[SevenNet-0 (machine-learned potential)] MnP-type NiSi (space group Pnma), -1% uniaxial strain along [010]: atomic volume = 12 Å³ per atom; vs observed: unstrained NiSi (Pnma): volume = 12.10 Å³/atom (diffraction)
[CHGNet 0.3.0+D3(BJ) (machine-learned potential)] GdYbAl2O6 (space group P-3m1, trigonal), at 10 GPa: atomic volume = 11 Å³ per atom
[MACE-MPA-0 (machine-learned potential)] NbMoN2 (space group P-6m2), at 20 GPa: atomic volume = 10 Å³ per atom
[MACE-MPA-0 (machine-learned potential)] SnGe6Si3 (space group Cm, monoclinic), uniaxially strained by +2.4% along [100]: atomic volume = 24 Å³ per atom